Q: What does PET-OMat-S (machine-learned potential) give for GdTe2 (P4/nmm, no. 129) (uniaxial strain ε = -1% along [001])?
A: The total energy per atom referenced to zero strain is 0.725 meV/atom and the tension-positive uniaxial stress is -0.790 GPa.

Task: estimate the r2SCAN meta-GGA result for Mo6Al7 (R-3m).
Answer: mass per unit volume 6.594 g/cm^3, average nearest-neighbor distance 2.547 Å, lattice parameter a 5.025 Å, length of lattice vector c 26.41 Å and mean first-shell distance at the Al site 2.691 Å

Q: What does optB86b-vdW give for TaTi2Cr4Mo (Pmmm)?
A: The DOS within ~0.2 eV of EF is 1.153 states/eV per atom.

Task: estimate the evGW0@r²SCAN result for ordered GaTa0.25Nb0.75O4 (C2, no. 5) (uniaxial strain ε = -3.6% along [001]).
Answer: calculated direct gap Eg,dir 5.223 eV

Q: What does r2SCAN meta-GGA give for Hf2IrGe2 (P4/mbm, no. 127) (at the lattice parameters of Ta2IrGe2)?
A: The average nearest-neighbor distance is 2.515 Å and the average of the 15 shortest interatomic distances from the Hf site is 3.008 Å.

Q: What does vdW-DF2 give for SnV2S5Te (P3m1, no. 156) (ε_biax = +1% in the (0001) plane)?
A: The DOS within ~0.2 eV of EF is 0.331 states/eV per atom, the spin polarisation near the Fermi level is 37.57 %, the largest local spin magnetic moment μ_spin is 1.217 Bohr magnetons, the total energy per atom referenced to zero strain is 1.937 meV/atom and the average in-plane normal stress (+ tensile, − compressive) is 1.377 GPa.

Task: estimate the HSE06+D3 result for CS2 (P42/mnm, no. 136) (at p = 1.5 GPa).
Answer: calculated bandgap energy 3.51 eV

Q: What does DFT (PBEsol) give for RhRu4Ni3 (P2/m, no. 10)?
A: The formation energy per atom is 0.15 eV/atom.

Q: What does HSE06 hybrid DFT give for RbBeAs (P63/mmc)?
A: The calculated direct gap Eg,dir is 1.459 eV, the polycrystalline shear modulus in the Voigt-Reuss-Hill approximation is 30.95 GPa, the E_VRH is 74.18 GPa, the second-order elastic constant C11 is 114.4 GPa, the second-order elastic constant C12 is 25.41 GPa and the second-order elastic constant C13 is 7.38 GPa.

Task: estimate the HSE06 hybrid DFT result for Na2GaBO4 (I-4, no. 82) (remark: without LO-TO splitting).
Answer: highest Γ-point phonon frequency 880 cm-1

Q: What does HSE06 hybrid DFT give for RhSn2 (I4/mcm, no. 140)?
A: The DOS within ~0.2 eV of EF is 0.238 states/eV per atom.

Task: estimate the SCAN+rVV10 result for Cu2CrSe4 (I-42m, no. 121) (uniaxial strain ε = +2% along [001]).
Answer: calculated direct gap Eg,dir 0.449 eV

Q: What does MS-PBEl give for Cr3Co (Pm-3n) (on the lattice of Cr3Pd)?
A: The calculated bandgap energy is 0.00 eV.

Task: estimate the MS-PBEl result for BaZrPd2Sb2 (P-3m1, no. 164) (ε_biax = -1.5% in the (0001) plane).
Answer: DOS within ~0.2 eV of EF 0.482 states/eV per atom, total energy per atom referenced to zero strain 6.450 meV/atom and average in-plane normal stress (+ tensile, − compressive) -2.757 GPa

Q: What does G0W0+BSE give for Na2Se5 (C2/m)?
A: The median of the energy distribution of optical transitions is 3.405 eV.

Q: What does MACE-MPA-0 (machine-learned potential) give for AlCo3Ag (R3m, no. 160)?
A: The lowest zone-centre optic mode frequency (negative when imaginary) is 62.72 cm-1.

Q: What does DFT (PBEsol) give for BaBiN3 (Pm-3m, no. 221) (at the lattice parameters of BaBiO3)?
A: The bulk modulus is 97 GPa.

Task: estimate the PET-OMat-S (machine-learned potential) result for Ni2RuTaO6 (R3, no. 146).
Answer: bulk modulus 191 GPa

Task: estimate the DFT (PBEsol) result for Au5Zn4Ge (P4/mmm, no. 123).
Answer: atomic volume 15.8 Å3/atom

Q: What does r2SCAN meta-GGA give for Pt2Cu4Al (C2/m)?
A: The calculated bandgap energy is 0.00 eV.

Task: estimate the r2SCAN meta-GGA result for HfVO4 (I41md, no. 109) (uniaxial strain ε = +1% along [100]).
Answer: atomic volume 11.2 Å3/atom

Task: estimate the SCAN+rVV10 result for Pt2Au (Fd-3m, no. 227).
Answer: formation energy per atom 0.21 eV/atom

Task: estimate the PBEsol+DMFT result for TiAlO3 (Pnma, no. 62) (ε_biax = +1.5% in the (001) plane).
Answer: largest paramagnetic-state d-shell local moment at long times 0.971 Bohr magnetons and max. d-shell μ_inst 1.316 Bohr magnetons

Experimentally, unstrained CuInTe2 (I-42d) has a band gap of 0.97 eV (single crystal, 293 K, absorption edge from transmission and reflection).
Q: What does HISS give for CuInTe2 (Pmn21, no. 31) (ε_biax = +3% in the (001) plane)?
A: The calculated bandgap energy is 0.77 eV.

Q: What does OFR2 give for W3GaC2 (P63/mmc, no. 194) (at p = 16 GPa)?
A: The atomic volume is 11.7 Å3/atom.

Task: estimate the r2SCAN meta-GGA result for Y2Rh6Al3B (P-6m2).
Answer: formation energy per atom -0.87 eV/atom

Q: What does HSE06+D3 give for CdSbO2F (P21/m, no. 11)?
A: The atomic volume is 15.7 Å3/atom.

Task: estimate the HSE06 hybrid DFT result for Bi2SiN2O2 (P-3m1, no. 164).
Answer: calculated bandgap energy 1.88 eV

Q: What does HSE03 give for FeIr3 (I4/mmm, no. 139)?
A: The total magnetic moment per atom is 0.97 Bohr magnetons per atom.

As measured, CO2 (solid, Pa-3) has a density of 1.53 g/cm³ (solid).
Task: estimate the HSE06 hybrid DFT result for CO2 (P6222, no. 180).
Answer: lattice parameter a 4.233 Å, length of lattice vector c 4.601 Å, mass per unit volume 3.071 g/cm^3 and average nearest-neighbor distance 1.377 Å

Q: What does rev-vdW-DF2 give for InSb2Se4 (Cm, no. 8) (Cm-type ordering)?
A: The DOS within ~0.4 eV of EF is 0.344 states/eV per atom and the energy difference ΔE with respect to the C2/m arrangement having 40% dissimilar-atom pairs is 3.255 meV/atom.

Task: estimate the vdW-DF2 result for SnSe2 (R-3m) (on the lattice of PtSe2).
Answer: DOS within ~0.2 eV of EF 0.123 states/eV per atom